{"compound": "TaHfSi", "space_group": "Fmmm", "method": "PBEsol", "DOS near EF (about ±0.2 eV) [states/eV per atom]": 0.545, "Hill-averaged shear modulus GH [GPa]": 123.0, "E_VRH [GPa]": 302.1, "direction-averaged Drude plasma frequency [eV]": 3.985, "directionally averaged resistivity–mean free path product [10⁻¹⁶ Ω m²]": 14.26, "ν (Hill average)": 0.228}
{"compound": "ordered PtTa₀.₇₅Nb₀.₂₅", "space_group": "I4/mmm, #139", "method": "HSE06", "DOS near EF (about ±0.2 eV) [states/eV per atom]": 0.384}
{"compound": "YZrBi", "space_group": "I4/mmm", "method": "r2SCAN+SOC", "DOS near EF (about ±0.2 eV) [states/eV per atom]": 0.972}
{"compound": "SrNiSnN", "space_group": "P4/nmm", "method": "LDA", "remark": "doubtful", "DOS near EF (about ±0.2 eV) [states/eV per atom]": 0.273}
{"compound": "InSbS", "space_group": "P2₁/m, #11", "system": "on the lattice of InAsS", "method": "AM05", "DOS near EF (about ±0.2 eV) [states/eV per atom]": 0.271}
{"compound": "Heusler MnCo₂Ge", "system": "+0.8% uniaxial strain along [111]", "method": "PBEsol", "DOS near EF (about ±0.2 eV) [states/eV per atom]": 0.319, "average Fermi velocity [10⁵ m/s]": 5.076, "spin polarisation near the Fermi level [%]": 97.24, "largest local magnetic moment (spin contribution) [μB]": 2.991, "energy difference ΔE with respect to the unstrained lattice [meV/atom]": 0.786, "stress along the uniaxial loading direction (positive for tension) [GPa]": 2.746, "experimental value": "unstrained MnCo2Ge (Fm-3m): ordered moment = 3.25 μB (for Mn, XMCD)"}
{"compound": "trichromium silicide", "space_group": "Pm3̄n, #223", "method": "optB86b-vdW", "DOS near EF (about ±0.2 eV) [states/eV per atom]": 0.702}
{"compound": "intermetallic Nb₂Ta", "space_group": "C2/m, #12", "system": "+0.5% uniaxial strain along [100]", "method": "PBEsol", "remark": "doubtful: it relaxed to a cell whose proportions differ from the given one's by over 8%", "DOS near EF (about ±0.2 eV) [states/eV per atom]": 1.418, "average Fermi velocity [10⁵ m/s]": 4.703, "energy difference ΔE with respect to the unstrained lattice [meV/atom]": 0.210, "stress along the uniaxial loading direction (positive for tension) [GPa]": 0.619}
{"compound": "intermetallic Ag₂CuZn", "space_group": "P4mm, #99", "method": "OFR2", "DOS near EF (about ±0.2 eV) [states/eV per atom]": 0.274, "average Fermi velocity [10⁵ m/s]": 11.17}
{"compound": "intermetallic WNi₂", "space_group": "Immm, #71", "system": "+2% biaxial strain in the (001) plane, other dimensions held", "method": "r2SCAN", "DOS near EF (about ±0.2 eV) [states/eV per atom]": 0.587, "average Fermi velocity [10⁵ m/s]": 4.321, "energy difference ΔE with respect to the unstrained lattice [meV/atom]": 18.55, "average of the two in-plane principal stresses (tension taken as positive) [GPa]": 11.65}
{"compound": "tungsten digermanide", "space_group": "I4/mmm, #139", "method": "r2SCAN", "DOS near EF (about ±0.2 eV) [states/eV per atom]": 0.210, "average Fermi velocity [10⁵ m/s]": 4.637}
{"compound": "intermetallic Pt₂Au₃", "space_group": "R3̄m, #166", "system": "+1% biaxial strain in the (0001) plane", "method": "r2SCAN+rVV10", "DOS near EF (about ±0.2 eV) [states/eV per atom]": 0.446}